Computed values

Within r²SCAN, AlBe$_{10}$Cl$_3$F$_{20}$ [C2, no. 5] is found to have an average volume per atom of 15.2 Å^3/atom. Sr<sub>2</sub>BiRhO<sub>5</sub> [Pnma] was studied in r²SCAN+rVV10, where its average volume per atom equals 14.9 Å^3/atom. Experiment gives AgSbO3 (Fd-3m) a volume of 13.44 Å³/atom (298 K, diffraction). ilmenite silver metaantimonate was studied in r²SCAN, where its average volume per atom equals 13.8 Å^3/atom. CdZn3(OH)Se3Cl [P21/m] was studied in HSE06+D3, where its average volume per atom equals 20.0 Å^3/atom. Al<sub>2</sub>Ti<sub>3</sub>N<sub>4</sub> [P-3m1] was studied in r²SCAN, where its average volume per atom equals 10.1 Å^3/atom. Within r²SCAN+D4, Te3SO12 [P-1] is found to have an average volume per atom of 12.0 Å^3/atom. Within r²SCAN+rVV10, CsTiReN<sub>4</sub> [R-3m] is found to have an average volume per atom of 20.5 Å^3/atom. Fe<sub>4</sub>GaGe [P-62m] was studied in r²SCAN, where its average volume per atom equals 15.4 Å^3/atom. Within r²SCAN, Tl<sub>2</sub>SiF<sub>6</sub> (thallium fluorosilicate) [Fm-3m] is found to have an average volume per atom of 16.7 Å^3/atom. AlSi2C2N [Pmn21] was studied in r²SCAN, where its average volume per atom equals 10.4 Å^3/atom. Within r²SCAN, AgMnS<sub>2</sub> [I-42d] is found to have an average volume per atom of 21.6 Å^3/atom. Within r²SCAN+D4, AlS (aluminium monosulfide) [P6<sub>3</sub>/mmc] is found to have an average volume per atom of 21.9 Å^3/atom. Within r²SCAN, Ni<sub>2</sub>GaAl [Fm-3m] is found to have an average volume per atom of 11.8 Å^3/atom. Zn<sub>47</sub>Cr<sub>15</sub>Sn<sub>2</sub>N<sub>64</sub> [Cm] was studied in r²SCAN, where its average volume per atom equals 11.4 Å^3/atom. Within r²SCAN+rVV10, CsNaSiAs<sub>2</sub> [C2/m] is found to have an average volume per atom of 29.1 Å^3/atom. Within r²SCAN+rVV10, La2Pd12P7 [P-6] is found to have an average volume per atom of 15.9 Å^3/atom. SnGe<sub>6</sub>As [P-3m1] was studied in r²SCAN+rVV10, where its average volume per atom equals 23.8 Å^3/atom. BaSrAlTaO<sub>6</sub> [P6<sub>3</sub>/mmc] was studied in r²SCAN, where its average volume per atom equals 12.7 Å^3/atom. NaY15In15AsO48 [P1] was studied in HSE, where its average volume per atom equals 12.8 Å^3/atom. Within r²SCAN, Zr<sub>3</sub>Be<sub>2</sub>Pb<sub>2</sub>Si<sub>2</sub> [P-3m1] is found to have an average volume per atom of 19.0 Å^3/atom. Within r²SCAN, La<sub>2</sub>Sn<sub>3</sub>N<sub>6</sub> [C2/m] is found to have an average volume per atom of 15.1 Å^3/atom. Pr<sub>3</sub>Ru<sub>2</sub>Cu [Pnma] (treated as non-magnetic) was studied in r²SCAN, where its average volume per atom equals 23.1 Å^3/atom. Within r²SCAN+U+rVV10, Cu<sub>5</sub>CdSi<sub>8</sub>O<sub>20</sub>(OH)<sub>4</sub> [P-1] is found to have an average volume per atom of 10.9 Å^3/atom. PaMn<sub>2</sub> [Cmcm] was studied in r²SCAN, where its average volume per atom equals 17.6 Å^3/atom.